DFT results

| Compound | Symmetry | Case | Method | Remark | Result | measured |
|---|---|---|---|---|---|---|
| cupric oxide | #64 | ε_biax = +1.2% in the (001) plane | rev-vdW-DF2 | - | volume 10.5 Å³ per atom | unstrained CuO (C2/c): volume 10.13 Å³/atom (diffraction) |
| Y2Se3 | - | sheet | DFT (PBE) | - | theoretical band gap 2.09 eV | - |
| KNbO3 | P4mm | -2.25% uniaxial strain along [110], other dimensions held | WC | - | electron effective mass 0.37 electron masses | - |
| lonsdaleite (carbon) | #194 | ε_biax = -0.8% in the (0001) plane | revPBE+D3(BJ) | - | volume 5.5 Å³ per atom | unstrained C (P63/mmc): volume 5.56 Å³/atom (diffraction) |
| ordered Sn0.2Si0.8C | #156 | ε_biax = +1.5% in the (11-20) plane | GW (G0W0 from PBE) | - | theoretical smallest direct gap 2.925 eV | - |
| HfZr5O6 | #174 | - | PET-OMat-S (machine-learned potential) | without LO-TO splitting | highest zone-center phonon 545 cm⁻¹ | - |
| ordered Cd0.25Zn0.75Te | #8 | under 12 GPa | DFT (PBE) | - | lattice constant a 14.72 Å; lattice constant b 4.216 Å; lattice constant c 6.794 Å; density 6.928 g/cm³; mean distance to the nearest neighbour 2.539 Å; mean distance from the Te site to its 4 nearest neighbours 2.606 Å | - |
| In2NAs | #6 | - | r2SCAN meta-GGA | - | theoretical band gap 0.00 eV | - |
| ordered In0.25Ga0.75Se0.25S0.75 | #156 | under uniaxial strain of -2% in the [0001] direction | PET-OMAD-S+D3(BJ) (machine-learned potential) | - | energy relative to the unstrained cell 1.586 meV/atom; uniaxial stress, positive in tension -1.217 GPa | - |
| MnPtAgAl | F-43m | - | MACE-MPA-0 (machine-learned potential) | - | shear modulus (Hill average) 25.94 GPa; Young's modulus (Hill average) 73.53 GPa; elastic constant C11 153.0 GPa; elastic constant C12 146.5 GPa; elastic constant C44 71.52 GPa; Poisson's ratio (Hill average) 0.417 | - |
| epsilon-Bi2O3 | Pccn | - | HSE06@PBE | - | theoretical smallest direct gap 3.323 eV | Bi2O3 (β, tetragonal, P-421c): band gap 2.58 eV |
| InGaAl2Sb4 | Cm | - | DFT (PBEsol) | - | theoretical band gap 0.38 eV | - |